Computed values

1. NiNaO₂ in No. 152: HSE06 largest atomic moment 1.90 μB, magnetisation 0.00 T, lead of parallel spins over the best other order -260 meV per magnetic atom [measured: NiNaO2 (monoclinic Jahn-Teller distorted layered structure, C2/m): ordered moment 1 μB (powder, for Ni, neutron diffraction)]
2. B₂O₃ in No. 173: HSE06 computed least direct gap 7.88 eV
3. Mn₆Co₅LiSi₁₂N₂₄ in No. 1: r²SCAN largest atomic moment 3.81 μB, lead of parallel spins over the best other order -202 meV per magnetic atom
4. Au2VSb in P-1: r2SCAN+rVV10 net magnetic moment 0.00 μB per atom
5. GeSb2S7 in P-1: r2SCAN+rVV10 computed least direct gap 2.00 eV
6. Sc₂MgON₂ in No. 11, (1 0 1) surface: r²SCAN ionization potential 4.01 eV
7. L21 SnFeNi₂: r²SCAN volume 13.2 Å³ per atom
8. Ti4Cr2AlC5 in P63/mmc: PBEsol density 5.14 g/cm³, energy above competing phases 11 meV/atom, states at Fermi level 0.41 per eV per atom
9. TaCuCa₂O₆ in No. 14: r²SCAN bulk modulus 170 GPa
10. TiGa₂MgO₆ in No. 74: r²SCAN volume 10.6 Å³ per atom
11. W7Mo in Im-3m: r²SCAN net magnetic moment 0.00 μB per atom
12. KSb in No. 14, (1 0 1̄) surface: r2SCAN+rVV10 surface energy 0.29 J/m²
13. Ca2CuSnGeAs in R3m: r²SCAN volume 23.2 Å³ per atom
14. GaAuSiO₅ in No. 14: r2SCAN+rVV10 volume 11.6 Å³ per atom
15. FeMoSi in No. 40: r²SCAN net magnetic moment 0.00 μB per atom
16. SrCr2O4 in Pmmn: r2SCAN+U computed band gap 3.20 eV